Calculated properties

compound; space group; system; theory; remark; result; expt.
ordered Si0.5Ge0.5; P3m1; -1.5% [1-100] uniaxial strain; GFN1-xTB (tight binding); -; computed min. direct gap 1.179 eV; -
A15 V3Ge; Pm-3n; +1.5% uniaxial strain along [001]; GGA-PBE; -; computed energy band gap 0.00 eV; unstrained V3Ge (Pm-3n): band gap = 0 eV (a metal, no gap)
gallium aluminum nitride GaAl2N3; P3m1; +1% (0001) biaxial strain; PBE0@PBE; -; computed energy band gap 4.91 eV; GaAl2N3 (alloy, P63mc): band gap = 4.87 eV (film, optical transmittance and reflectance)
ordered Mg0.5Zn0.5O; P4/mmm; -1.5% [100] uniaxial strain; GGA-PBEsol; -; static dielectric constant 15.7; -
GaAl2B2N5; R3m; -; GGA-PBEsol; -; "lowest optical-branch frequency at the BZ center (negative for an imaginary mode) 112.1 1/cm; mean clamped-ion dielectric constant 5.068; n∞ (orientational average) 2.251; refractive index difference ne − no -0.018"; -
strontium lead titanium oxide SrPbTi2O6; I4mm; -; HSE; -; computed energy band gap 3.21 eV; Pb0.5Sr0.5TiO3 (alloy): optical gap = 3.55 eV (film)
MoReS3Te; P3m1; at 2 GPa; LDA; -; "density of states within about 0.2 eV of the Fermi energy 0.560 states/eV per atom; maximum atom-resolved spin moment 0.005 Bohr magnetons"; -
GeSiN2O; Cm; -2.25% (001) biaxial strain; GGA-PBE; -; "cell length a 5.543 Å; cell length b 8.962 Å; lattice parameter c 5.060 Å; calculated density 3.825 g cm⁻³; mean nearest-neighbor separation 1.712 Å; minimum first-shell distance around O 1.633 Å"; -
Mn3Co3Pt2 intermetallic; P4mm; +1% (001) biaxial strain; GGA-PBE; not the ground state; net magnetic moment μ 2.10 μ_B/atom; -
BAl5N6; R32; -; GGA-PBE; -; "lowest optical-branch frequency at the BZ center (negative for an imaginary mode) -277.1 1/cm; mean clamped-ion dielectric constant 4.905; n∞ (orientational average) 2.215; refractive index difference ne − no 0.123"; -
Zr2CIn MAX phase; P63/mmc; -; revPBE; -; density of states within about 0.2 eV of the Fermi energy 0.286 states/eV per atom; -
ZrWMo2N4; P2/m; +2% biaxial strain in the (010) plane; GGA-PBEsol; -; "distance from N to its farthest first-shell neighbor 2.286 Å; lattice strain perpendicular to the (010) planes -1.477 %"; -